First-principles data

PBEsol run on PbCaS2 (space group R-3m, rhombohedral) finished: lowest optical phonon at the zone centre (negative if imaginary) = 75.71 cm⁻¹, mean electronic relative permittivity = 7.719, mean lattice thermal conductivity at 300 K = 2.630 W/(m K), lattice thermal conductivity across the c axis at 300 K = 2.722 W/(m K), lattice thermal conductivity along the c axis at 300 K = 2.446 W/(m K), mean lattice thermal conductivity at 300 K with a single isotope of each element = 2.641 W/(m K)
PET-MAD-S 1.6 (machine-learned potential) run on chalcopyrite CuInS2 (space group I-42d, tetragonal), +3% biaxial strain parallel to (001), zero out-of-plane strain finished: lowest optical phonon at the zone centre (negative if imaginary) = 66.86 cm⁻¹
PET-MAD-S 1.6 (machine-learned potential) run on ordered Sn0.5Ge0.4Si0.1 (space group Imm2, orthorhombic), [001]–[100] shear strain: +2.25% finished: lowest optical phonon at the zone centre (negative if imaginary) = 38.87 cm⁻¹
PBEsol run on MoPt2 (space group Immm, orthorhombic), under uniaxial strain of -1.5% in the [100] direction, other dimensions fixed finished: lowest optical phonon at the zone centre (negative if imaginary) = 113.9 cm⁻¹
r2SCAN+D3(BJ) run on Mg3AlGaSe6 (space group R3m, rhombohedral), uniaxial strain ε = +1.5% along [1-100] finished: lowest optical phonon at the zone centre (negative if imaginary) = 23.04 cm⁻¹
PET-OMat-S+D3(BJ) (machine-learned potential) run on GaPSe4 (space group P-42c), at 1 GPa finished: lowest optical phonon at the zone centre (negative if imaginary) = 58.94 cm⁻¹
PBEsol run on CdPbS2 (space group P4/mmm, tetragonal) finished: lowest optical phonon at the zone centre (negative if imaginary) = 35.92 cm⁻¹
PBEsol run on BeCd3S2Se2 (space group R3m, rhombohedral), in the unit cell of BeZn3S2Se2 finished: lowest optical phonon at the zone centre (negative if imaginary) = -42.01 cm⁻¹, mean electronic relative permittivity = 6.788, long-wavelength refractive index (mean over directions) = 2.606
r2SCAN run on emplectite (CuBiS2) finished: lowest optical phonon at the zone centre (negative if imaginary) = 26.55 cm⁻¹, mean lattice thermal conductivity at 300 K = 2.750 W/(m K), mean lattice thermal conductivity at 300 K with a single isotope of each element = 2.753 W/(m K); vs measured: thermal conductivity 0.5 W/(m K) (300 K)
SevenNet-0 (machine-learned potential) run on ZrPdNiAl (space group F-43m, cubic) finished: lowest optical phonon at the zone centre (negative if imaginary) = 61.55 cm⁻¹
HSE06 run on AuPbSb (space group F-43m, cubic) finished: lowest optical phonon at the zone centre (negative if imaginary) = 71.64 cm⁻¹
PET-OMat-S (machine-learned potential) run on L10 TaIr finished: lowest optical phonon at the zone centre (negative if imaginary) = 117.9 cm⁻¹
r2SCAN+D3(BJ) run on tetradymite-type Sb2SeTe2 (space group R-3m, rhombohedral), 1 GPa finished: lowest optical phonon at the zone centre (negative if imaginary) = 47.11 cm⁻¹
GFN1-xTB (tight binding) run on ordered In0.6Ga0.4P (space group I-4m2, tetragonal) finished: lowest optical phonon at the zone centre (negative if imaginary) = 49.66 cm⁻¹
PBEsol run on SrPtTeO6 (space group P312, trigonal), -4.5% biaxial strain parallel to (0001), zero out-of-plane strain finished: lowest optical phonon at the zone centre (negative if imaginary) = 144.4 cm⁻¹, mean electronic relative permittivity = 4.322, long-wavelength refractive index (mean over directions) = 2.079, birefringence (extraordinary less ordinary index) = -0.334
GFN1-xTB (tight binding) run on Al2GaAs3 (space group R3, rhombohedral) finished: lowest optical phonon at the zone centre (negative if imaginary) = 42.74 cm⁻¹
MACE-MPA-0 (machine-learned potential) run on Ta2W2Ag (space group I4/mmm, tetragonal), in the unit cell of Ta2W2Ru finished: lowest optical phonon at the zone centre (negative if imaginary) = 93.93 cm⁻¹
PBEsol run on Au3AgZn4 (space group R-3m, rhombohedral), [0001]–[11-20] shear strain: +2.25% finished: lowest optical phonon at the zone centre (negative if imaginary) = 43.04 cm⁻¹
r2SCAN run on ordered Al0.5Ga1.5Se2Te (space group Cm, monoclinic) finished: lowest optical phonon at the zone centre (negative if imaginary) = 43.39 cm⁻¹
PET-OMat-S+D3(BJ) (machine-learned potential) run on Hf2ZrS2Se4 (space group C2/m, monoclinic), -3% biaxial strain parallel to (001), zero out-of-plane strain finished: lowest optical phonon at the zone centre (negative if imaginary) = 61.79 cm⁻¹
BEEF-vdW run on ordered CdS0.5Se0.25Te0.25 (space group R3m, rhombohedral) finished: lowest optical phonon at the zone centre (negative if imaginary) = 22.60 cm⁻¹
r2SCAN run on Y3Zn2Si (space group P4/mmm), on the lattice of Y3Zn2Ga finished: lowest optical phonon at the zone centre (negative if imaginary) = 65.13 cm⁻¹
PBEsol run on Au3Ag2In (space group P-6m2, hexagonal) finished: lowest optical phonon at the zone centre (negative if imaginary) = 32.11 cm⁻¹, resistivity from phonons at 300 K (in the basal plane) = 5.913 μΩ cm, resistivity from phonons at 300 K (along c) = 6.990 μΩ cm, electron-phonon coupling constant λ = 0.286, electrons' mean free path at 300 K = 17.60 nm
PET-OMat-S (machine-learned potential) run on MgRhF6 (space group R-3) finished: lowest optical phonon at the zone centre (negative if imaginary) = 107.5 cm⁻¹